Simulation summary

YNbSe4 [C2/c] by r²SCAN => lattice constant a 8.160 Å, unit cell dimension b 14.16 Å, c-axis lattice parameter 6.442 Å, crystallographic density Dx 5.525 g/cm3, average nearest-neighbor distance ⟨dNN⟩ 2.578 Å, ∠(a, c) of the conventional cell 126.5 degrees
ordered Hf0.5Ti0.5GeO4 [No. 82], at 8 GPa by TPSSh => calculated minimum vertical band gap 3.825 eV
TlTeS [No. 1], (001)-plane biaxial strain: +0.75% by MACE-MPA-0 (machine-learned potential) => V/N 33.5 Å3/atom
SnGeSc2S5 [No. 160] by r2SCAN+rVV10 => polycrystalline shear modulus in the Voigt-Reuss-Hill approximation 17.07 GPa, Young's modulus (Voigt–Reuss–Hill average) 42.77 GPa, elastic stiffness coefficient c11 97.64 GPa, elastic stiffness coefficient c12 28.15 GPa, elastic stiffness coefficient c13 13.96 GPa
KGeAs [No. 156] by GGA-PBEsol (remark: without LO-TO splitting) => highest optical phonon frequency at Γ 257 cm-1
TlKCl2 [No. 166] by HSE => calculated band-gap energy 4.71 eV
LaTiNi2 [No. 38] by MACE-MPA-0 (machine-learned potential) (remark: doubtful: it relaxed to a cell whose proportions differ from the given one's by over 8%) => polycrystalline shear modulus in the Voigt-Reuss-Hill approximation 18.88 GPa, Young's modulus (Voigt–Reuss–Hill average) 51.73 GPa, Poisson's ratio from the Hill-averaged bulk and shear moduli 0.370, speed of sound (longitudinal, polycrystalline) 3.675 km/s, transverse acoustic velocity vT in polycrystalline form 1.670 km/s, θD from the mean sound velocity 211.3 K
AgInZrTe3 [No. 11] by PET-MAD-S 1.6 (machine-learned potential) => polycrystalline shear modulus in the Voigt-Reuss-Hill approximation 13.63 GPa, Young's modulus (Voigt–Reuss–Hill average) 34.93 GPa, Poisson's ratio from the Hill-averaged bulk and shear moduli 0.281, speed of sound (longitudinal, polycrystalline) 2.635 km/s, transverse acoustic velocity vT in polycrystalline form 1.453 km/s, θD from the mean sound velocity 155.4 K
Rb2InBiI6 [No. 148] by LDA => calculated minimum vertical band gap 0.715 eV
B2PSb [R3m] by GGA-PBEsol (remark: without LO-TO splitting) => highest optical phonon frequency at Γ 767 cm-1
TiPdS2 [No. 166] by GGA-PBEsol => calculated band-gap energy 0.00 eV
RhPt [No. 123] by HSE => density of states N(E) averaged over approximately EF ± 0.2 eV 1.251 states/eV per atom, ⟨vF⟩ 4.731 10⁵ m/s
Cs2AgAs [No. 63], under biaxial strain of +4.5% in the (001) plane, other dimensions fixed by GGA-PBEsol (remark: without LO-TO splitting) => highest optical phonon frequency at Γ 209 cm-1
Na2HOCl [No. 11] by r²SCAN => crystallographic density Dx 2.170 g/cm3, average nearest-neighbor distance ⟨dNN⟩ 1.855 Å, unit cell dimension b 3.634 Å, c-axis lattice parameter 7.265 Å, average distance d_avg from Cl to the 2 nearest atoms 2.705 Å
HfZr2RuN4 [No. 139] by PET-OMat-S (machine-learned potential) => V/N 11.6 Å3/atom
WVSiGe3 [Amm2] by GGA-PBEsol => K0 179 GPa
platinum digermanide [No. 58], (001)-plane biaxial strain: -1% by r2SCAN+SOC => density of states N(E) averaged over approximately EF ± 0.2 eV 0.393 states/eV per atom
HfTaCSb [No. 187] by GGA-PBEsol => elastic stiffness coefficient c33 295.8 GPa, elastic stiffness coefficient c44 127.9 GPa, Poisson's ratio from the Hill-averaged bulk and shear moduli 0.284, speed of sound (longitudinal, polycrystalline) 4.787 km/s, transverse acoustic velocity vT in polycrystalline form 2.630 km/s, θD from the mean sound velocity 345.4 K
Ag2PbGeCl6 [No. 146] by EV93 => calculated minimum vertical band gap 3.576 eV
V4CrFe [P4/mmm] by GGA-PBEsol (remark: without LO-TO splitting) => highest optical phonon frequency at Γ 341 cm-1
ordered Mg0.4Cd0.6Te [No. 160], (10-10)-plane biaxial strain: -3% by GGA-PBEsol => V/N 32.8 Å3/atom
Mg3MoAs4 [No. 31] by optB86b-vdW (remark: doubtful: it includes the strain energy of another functional's geometry) => ΔHf -0.17 eV per atom
ordered ZnS0.25Se0.25Te0.5 [No. 38] by r²SCAN => V/N 24.7 Å3/atom
MgCdZnO3 [P3m1] by GGA-PBEsol => K0 119 GPa
CaCuSi3 [No. 107], using the CaPtSi3 cell parameters by optB86b-vdW => density of states N(E) averaged over approximately EF ± 0.2 eV 0.214 states/eV per atom
ordered GeS0.25Se0.25Te0.5 [No. 160], (0001)-plane biaxial strain: -1.5% by r²SCAN => V/N 25.0 Å3/atom
Al2PtPd [No. 123] by r2SCAN+rVV10 => V/N 14.2 Å3/atom
ZrPtGe [No. 186] by PET-OMat-S (machine-learned potential) => V/N 18.2 Å3/atom [experiment: ZrPtGe (Pnma): volume = 16.91 Å³/atom (295 K, diffraction)]
LiCa2BiO [P4/mmm] by rMS-RPBEl => ΔHf -1.54 eV per atom
vacancy-ordered double perovskite Cs2TeCl6 [Fm-3m] by PET-OMAD-S (machine-learned potential) => ΔHf -1.37 eV per atom
Rb2PbSb2 [No. 72] by PET-OMat-S (machine-learned potential) => lowest zone-centre optic mode frequency (negative when imaginary) 35.25 cm-1
SnSSe [No. 164] by vdW-DF3-opt2 => ΔHf -0.43 eV per atom